Computed values

Within HSE06, GeSiO$_{4}$ in I$\bar{4}$, no. 82 is found to have a calculated widest gap near the Fermi level of 6.785 eV and a calculated gap between filled and empty levels of 6.785 eV.

In experiments on undoped ScVO4 (I41/amd), the optical gap is 3.49 eV (77 K, lowest band of the luminescence excitation spectrum). Within HSE06, $\mathrm{Ga_{V}}$ in zircon scandium vanadate (1/8 substitution) is found to have a calculated widest gap near the Fermi level of 2.873 eV, a calculated gap between filled and empty levels of 0.400 eV, a net spin moment of the cell of 2 μB and a largest spin moment on one atom of 0.388 μB.